DFT results

## aluminum nitride (AlN), (10-10) surface, 10.8 Å film
PBEsol+D3(BJ) results
remark: doubtful: it includes the strain energy of another functional's geometry
surface energy: 2.73 J/m2

## 2H-SnS2, 2D sheet, 3 layers
hybrid DFT (HSE06) results
theoretical band gap: 2.33 eV
expt.: SnS2 (P-3m1): band gap 2.27 eV (monolayer)

## magnesium tin lead phosphide (Mg4SnPbP4) (I-42m)
BLYP results
volume: 23.5 Å³/atom

## ordered In0.5Ga0.5N (010) surface (Pmc21), 5.9 Å film
HSE06@PBE results
theoretical band gap: 1.74 eV
expt.: In0.5Ga0.5N (alloy, wurtzite, P63mc): band gap 1.75 eV (film, 295 K, optical absorption)

## indium gallium antimonide (In2GaSb3) (I-4m2), (100) surface, 6.9 Å film
DFT (PBE) results
electron affinity: 4.34 eV

## intermetallic ZrTa2Ga9 (100) surface (C2/m), 13.8 Å film
DFT (LDA) results
density of states within about 0.2 eV of the Fermi level: 0.400 states/eV per atom

## kesterite ZnCu2SiSe4, Si-site Sb (Sb_Si), 1 in 4
DFT (PBEsol) results
substitution energy: 1.46 eV

## MoWSeTe3 (P3m1), neutral W on the Mo site (W_Mo), 24-atom cell, from the pure elements
SevenNet-l3i5 (machine-learned potential) results
remark: doubtful: it includes the strain energy of another functional's geometry
formation energy: 0.48 eV